Computed values

We ran DFT-PBEsol on hexagonal ZrSiO4 (space group P-6m2) and found that its heat of formation is -3.1 eV per atom. As measured, ZrSiO4 (tetragonal, I41/amd) has a formation enthalpy of -1990 kJ/mol.
When orthorhombic NbOTe (space group Cmmm) is calculated with DFT-r2SCAN (remark: doubtful: it includes the strain energy of another functional's geometry), the heat of formation is -1.3 eV per atom.
When hexagonal WMoSe4 (space group P-6m2) is calculated with rev-vdW-DF2, the heat of formation is -0.6 eV per atom.
We ran DFT-r2SCAN on wurtzite AlSb (remark: doubtful: it includes the strain energy of another functional's geometry) and found that its heat of formation is -0.3 eV per atom. Experiment gives AlSb (sphalerite, F-43m) a formation enthalpy of -12.44 kcal/mol (298 K, extrapolated from 800 K with constant ΔCp, solid-electrolyte emf).
When tetragonal YTaO4 (space group P-4m2) is calculated with MS2 (remark: doubtful: it includes the strain energy of another functional's geometry), the heat of formation is -3.2 eV per atom. When YTaO4 (M' monoclinic, P2/c) is measured, the formation enthalpy is -2067 kJ/mol (powder, 298 K, oxide melt solution calorimetry with literature oxide enthalpies).
We ran DFT-PBEsol on orthorhombic Pb2FeNbO6 (space group Pmm2) (ferromagnetic order) and found that its heat of formation is -1.7 eV per atom.
When tetragonal Hf3CN2 (space group I4/mmm) is calculated with r2SCAN+rVV10 (remark: doubtful: it includes the strain energy of another functional's geometry), the heat of formation is -1.8 eV per atom.
When ZnSc2S2Se2 (space group Cmm2) is calculated with DFT (LDA), the heat of formation is -1.3 eV per atom.
We ran DFT-PBEsol on Mg3ZnF8 (space group Immm) and found that its heat of formation is -3.3 eV per atom.
We ran PET-OMat-S (machine-learned potential) on cubic MnPtAgGe (space group F-43m) and found that its heat of formation is -0.1 eV per atom.
When InAlPSb (space group P-4m2) is calculated with SevenNet-l3i5 (machine-learned potential), the heat of formation is -0.2 eV per atom.
We ran DFT-r2SCAN on Al2PAs (space group R3m) (remark: doubtful: it includes the strain energy of another functional's geometry) and found that its heat of formation is -0.7 eV per atom.
When Ti7Ag3Al4 (space group P4mm) is calculated with DFT (LDA) (remark: doubtful: it includes the strain energy of another functional's geometry), the heat of formation is -0.2 eV per atom.
When tetragonal AlPO4 (space group I-4) is calculated with PBE+D3(BJ)-ATM, the heat of formation is -2.6 eV per atom. In experiments on AlPO4 (phase not stated), the formation enthalpy is -1733.8 kJ/mol (single crystal, 298 K).
We ran MACE-MPA-0 (machine-learned potential) on monoclinic AlNbO4 (space group P21/c) and found that its heat of formation is -2.7 eV per atom.
When monoclinic AuSbS2 (space group C2/m) is calculated with PET-MAD-S 1.6 (machine-learned potential), the heat of formation is 0.0 eV per atom.
We ran DFT (LDA) on orthorhombic GaAl2AsSb2 (space group Imm2) and found that its heat of formation is -0.2 eV per atom.
When tetragonal ZrH2 (space group I41/amd) is calculated with MACE-MPA-0 (machine-learned potential) (remark: doubtful: it relaxed to a cell whose proportions differ from the given one's by over 8%), the heat of formation is -0.2 eV per atom. Experimentally, ZrH2 (I4/mmm) has a formation enthalpy of -169 kJ/mol (single crystal, 298 K).
When rhombohedral ScBiFe2O6 (space group R3) is calculated with DFT (LDA), the heat of formation is -2.1 eV per atom.
We ran SCAN on monoclinic LuTaO4 (space group P21) (remark: doubtful: it includes the strain energy of another functional's geometry) and found that its heat of formation is -3.6 eV per atom.
We ran DFT-PBEsol on monoclinic WNb2VO8 (space group Pm) and found that its heat of formation is -2.4 eV per atom.
When monoclinic TiWSn6 (space group C2/m) is calculated with DFT-PBE, the heat of formation is 0.4 eV per atom.
When cubic YCo4P12 (space group Im-3) is calculated with DFT-PBE, the heat of formation is -0.6 eV per atom.
We ran DFT-r2SCAN on defect stannite ZnIn2Se4 and found that its heat of formation is -0.8 eV per atom.
We ran PBE+D3(BJ) on orthorhombic NaAuClI (space group Pmm2) and found that its heat of formation is -0.8 eV per atom.
When orthorhombic Al2SiO5 (space group Cmcm) is calculated with MACE-MPA-0 (machine-learned potential), the heat of formation is -3.0 eV per atom. As measured, Al2SiO5 (sillimanite, Pnma) has a formation enthalpy of -3.3543 eV/atom (298 K).
When trigonal KAgI2 (space group P-3m1) is calculated with PBE+D4, the heat of formation is -1.0 eV per atom.
When hexagonal W3AlC2 (space group P63/mmc) is calculated with r2SCAN+rVV10 (remark: doubtful: it includes the strain energy of another functional's geometry), the heat of formation is 0.1 eV per atom.
When cubic Pb2HfRuO6 (space group Fm-3m) is calculated with DFT-PBE (remark: doubtful: it includes the strain energy of another functional's geometry), the heat of formation is -1.8 eV per atom.
We ran PET-OMat-S (machine-learned potential) on trigonal SnHg2Se2Te (space group P3m1) (remark: doubtful: it includes the strain energy of another functional's geometry) and found that its heat of formation is -0.1 eV per atom.
When hexagonal Hf3V6W4As (space group P63/mmc) is calculated with DFT-PBE, the heat of formation is 0.0 eV per atom.
When monoclinic Ru3Sb4 (space group C2/m) is calculated with DFT-PBEsol, the heat of formation is -0.1 eV per atom.